Simulation summary

At the LDA level, rhombohedral ZnPbSn2O6 (#146) shows a calculated electronic band gap of 0.72 eV.
At the PET-OMat-S (machine-learned potential) level, tetragonal Ni6InGaN (#129) shows a K0 of 169 GPa.
According to PBEsol, monoclinic Ga4TaNb3O16 (#5) (uniaxially strained by -2.4% along [001]) has a strain energy per atom of 5.235 meV per atom and a uniaxial stress σ (positive in tension) of -6.283 GPa.
At the r2SCAN level, cubic Cs2AuRhCl6 (#225) shows a density ρ of 4.944 g cm⁻³, a mean nearest-neighbour distance of 2.666 Å, a unit cell dimension a of 10.15 Å and a mean bond length between the Au site and its 6 nearest neighbours of 2.675 Å.
At the HSE06 level, RuGa2 (Fddd) shows a unit cell dimension a of 4.725 Å, a length of lattice vector b of 8.173 Å, a unit-cell edge length c of 8.680 Å, a density ρ of 9.530 g cm⁻³, a mean nearest-neighbour distance of 2.556 Å and a shortest bond length from Ga to its first coordination sphere of 2.556 Å. When it is measured, a = 8.19, c = 8.712 Å (orthorhombic TiSi2 type, ceramic, powder XRD, on the paper's own axes).
At the HSE06 level, trigonal NiAgSn6 (#143) (remark: doubtful: it includes the strain energy of another functional's geometry) shows an E_form of 0.08 eV per atom.
According to vdW-DF-cx, tetragonal Ca2ZrPt7P3 (#119) (remark: doubtful: it includes the strain energy of another functional's geometry) has an E_form of -1.03 eV per atom.
At the PBEsol level, cubic MoMnIrGe (#216) (uniaxially strained by +1% along [001]) (remark: doubtful) shows a net spin moment of 0.53 μB/atom.